lorandite (TlAsS2) by r2SCAN+D4 → average volume per atom 26.6 Å³ per atom [observed: volume 25.61 Å³/atom (diffraction)]